At the DFT (PBEsol) level, LiAuO (space group Cmme) shows a density ρ of 8.426 g/cm³, an average nearest-neighbor distance of 1.892 Å, a unit cell dimension a of 6.317 Å, a lattice parameter b of 6.596 Å, a unit cell dimension c of 4.160 Å and a mean distance d_avg of the 2 nearest atoms from the Li site of 1.833 Å.
At the DFT (PBE) level, TiHfO4 (space group Pc) (+3.6% strain along [010], no Poisson relaxation) shows a strain energy per atom of 12.05 meV per atom and a uniaxial stress σ (positive in tension) of 9.801 GPa.
According to DFT (PBEsol), simple cubic Sn has a density ρ of 7.058 g/cm³, an average nearest-neighbor distance of 3.034 Å, a unit cell dimension a of 3.034 Å and a mean distance d_avg of the 6 nearest atoms from the Sn site of 3.034 Å. In experiments on Sn (β (white), I41/amd), the density is 7.31 g/cm³ (293 K).
According to LAK, bcc Fe (uniaxial strain ε = -1.2% along [001]) has a magnetization M of 2.58 μ_B/atom. Measurements on unstrained Fe (bcc, Im-3m) find a saturation moment per atom of 2.2 μB.